{"compound": "Ag3Sb", "space_group": "P-6m2", "method": "DFT (r2SCAN)", "remark": "doubtful: it includes the strain energy of another functional's geometry", "ΔH_f [eV atom⁻¹]": 0.18, "experiment": "Ag3Sb (Pmm2): formation enthalpy = 0.002928 eV/atom (powder, EMF of galvanic cells against temperature)"}
{"compound": "NiO4SrY", "space_group": "Pnma", "method": "PBE+U", "ΔH_f [eV atom⁻¹]": -2.68}
{"compound": "Al3GePd4", "space_group": "R3", "method": "PET-MAD-S 1.6 (machine-learned potential)", "ΔH_f [eV atom⁻¹]": -0.78}
{"compound": "CuAuSn8", "space_group": "C222", "method": "PET-OMat-S (machine-learned potential)", "ΔH_f [eV atom⁻¹]": -0.04}
{"compound": "β-AgI", "space_group": "P63mc", "method": "DFT (r2SCAN)", "ΔH_f [eV atom⁻¹]": -0.42, "experiment": "formation enthalpy = -62 kJ/mol (at 298 K, from a thermochemical table)"}
{"compound": "CrFe3Sm2", "space_group": "P63/mmc", "method": "DFT (PBE)", "ΔH_f [eV atom⁻¹]": 0.13}
{"compound": "Sc3B5N8", "space_group": "P3m1", "method": "DFT (LDA)", "remark": "doubtful: it includes the strain energy of another functional's geometry", "ΔH_f [eV atom⁻¹]": -0.79}
{"compound": "AlF7FeNa2", "space_group": "Imma", "method": "PBE+U", "ΔH_f [eV atom⁻¹]": -3.24}
{"compound": "InGaAs2", "space_group": "P3m1", "method": "PBE+D3", "remark": "doubtful: it includes the strain energy of another functional's geometry", "ΔH_f [eV atom⁻¹]": -0.27}
{"compound": "Se3TaTeW", "space_group": "P3m1", "method": "LDA+SOC", "remark": "doubtful: it includes the strain energy of another functional's geometry", "ΔH_f [eV atom⁻¹]": -0.54}
{"compound": "As2Ga4PSb", "space_group": "Pmm2", "method": "DFT (PBEsol)", "ΔH_f [eV atom⁻¹]": -0.26}
{"compound": "LiGaO2", "space_group": "Fd-3m", "method": "MACE-MPA-0 (machine-learned potential)", "ΔH_f [eV atom⁻¹]": -2.11}
{"compound": "FeMnO2", "space_group": "C2/m", "method": "DFT (PBE)", "remark": "doubtful: it includes the strain energy of another functional's geometry", "ΔH_f [eV atom⁻¹]": -1.04}
{"compound": "AgCuSn2", "space_group": "P-3m1", "method": "DFT (PBEsol)", "remark": "doubtful: it includes the strain energy of another functional's geometry", "ΔH_f [eV atom⁻¹]": -0.02}
{"compound": "ordered Sn0.75Si0.25Se2", "space_group": "Pmmm", "method": "DFT (PBEsol)", "remark": "doubtful: it includes the strain energy of another functional's geometry", "ΔH_f [eV atom⁻¹]": -0.10}
{"compound": "C3Si2Sn", "space_group": "P3m1", "method": "DFT (PBEsol)", "remark": "doubtful: it includes the strain energy of another functional's geometry", "ΔH_f [eV atom⁻¹]": 0.22}